Cl3 Rb1 Sr1 (Cmcm, no. 63)
functional: r2SCAN+rVV10
volume: 31 Å3/atom

Be2 C1 F2 O3 (Cmm2, no. 35)
functional: r2SCAN meta-GGA
volume: 12 Å3/atom

Zn2TiO4 (zinc orthotitanate) (Imma, no. 74)
functional: GGA-PBE
volume: 11 Å3/atom
measured: Zn2TiO4 (P4322): volume = 10.81 Å³/atom (diffraction)

Nb4C2N (I4/mmm)
functional: r2SCAN meta-GGA
volume: 12 Å3/atom

tetragonal potassium azide
functional: HSE06 hybrid DFT
volume: 17 Å3/atom
measured: volume = 16.62 Å³/atom (diffraction)

Br1 Ca1 Cu1 O2 (I4mm, no. 107)
functional: r2SCANh
volume: 17 Å3/atom

Tl4GeTe3 (I4/mcm), no spin
functional: r2SCAN meta-GGA
volume: 31 Å3/atom

Al1 Li3 P2 (Ibam, no. 72)
functional: GGA-PBE
volume: 17 Å3/atom

LiScGe2O6 (Pmn21)
functional: r2SCAN meta-GGA
volume: 9 Å3/atom

Ca2Eu2Bi2O (I4/mmm)
functional: r2SCAN+rVV10
volume: 27 Å3/atom

Li2AlGe (F-43m)
functional: GGA-PBE
volume: 16 Å3/atom

ScTi3O6 (I213)
functional: r2SCAN+U+rVV10
volume: 11 Å3/atom